Computed values

## CrWMn₂O₈ [C2/m, monoclinic], 2/2 superlattice
HSE06 hybrid DFT results
highest spin moment of any atom: 4.572 μB

## CeCuSi [P63/mmc]
r2SCAN meta-GGA results
highest spin moment of any atom: 0.571 μB
experiment: ordered moment 1.25 μB (polycrystal, for Ce, 2.5 K, neutron powder diffraction)

## MgMnW₂O₈ [P2, monoclinic], 1/1 superlattice
PBEsol+SOC results
remark: not the ground state
highest spin moment of any atom: 4.375 μB
largest orbital moment magnitude on any atom: 0.007 μB

## NaTmS₂ [R3̄m, rhombohedral]
r2SCAN meta-GGA results
highest spin moment of any atom: 1.843 μB

## CsGdSeS [P2/m, monoclinic], 1/1 superlattice
TASK results
highest spin moment of any atom: 6.770 μB

## Cs₂MnCdBr₆ [P3̄m1, trigonal], 1/1 superlattice
HSE06 hybrid DFT results
highest spin moment of any atom: 4.667 μB

## NpO₂F₂ (neptunyl(VI) fluoride), 2D slab, parallel-stacked bilayer, O on top of O
HSE03 results
highest spin moment of any atom: 1.121 μB